Simulation summary

DFT (r2SCAN) run on W3Mo2 [C2/m], (001) surface, 5.0 Å film finished: calculated bandgap = 0.00 eV
optB88-vdW run on HfSn2S4Se2 [Cm] finished: calculated bandgap = 0.41 eV
DFT (PBEsol) run on AlBN2 [Pmn21] finished: calculated bandgap = 4.01 eV
GW (G₀W₀@PBEsol) run on Al3GaP4 [Pm] finished: calculated bandgap = 2.35 eV
LAK run on MgCd2SeTe2(010) surface [Cm], 11.2-Å-thick slab finished: calculated bandgap = 2.27 eV
DFT (PBEsol) run on FeCoNi(100) surface [I4mm], 6.1-Å-thick slab finished: calculated bandgap = 0.00 eV
HSEsol run on CdGeAs2 (cadmium germanium diarsenide), (110) film, roughly 8 angstroms thick, using the ordered phase's crystallographic axes finished: calculated bandgap = 1.14 eV
DFT (PBE) run on K2PtCl6-type rubidium hexachlorotellurate(IV), (111) surface plane, 18.3-Å-thick slab finished: calculated bandgap = 2.68 eV; vs experiment: bulk Rb2TeCl6 (Fm-3m): optical gap 2.38 eV (300 K, diffuse reflectance)
DFT-LDA run on Pb4S2TeSe [Fmm2] finished: calculated bandgap = 0.41 eV
DFT (PBEsol) run on Fe3Al2Si3 [P-1] finished: calculated bandgap = 0.23 eV; vs experiment: band gap 0.18 eV (polycrystal, Arrhenius plot of resistivity)
r²SCAN+rVV10 run on KBiS2 [R-3m], (11-20) surface, 12.3 Å film finished: calculated bandgap = 2.12 eV; vs experiment: bulk KBiS2 (R-3m): band gap 1.55 eV (powder, diffuse reflectance)
DFT (PBE) run on Zr [Fm-3m], (111) surface, 7.7 Å film finished: calculated bandgap = 0.00 eV; vs experiment: bulk Zr (phase not stated): band gap 0 eV (a metal, no gap)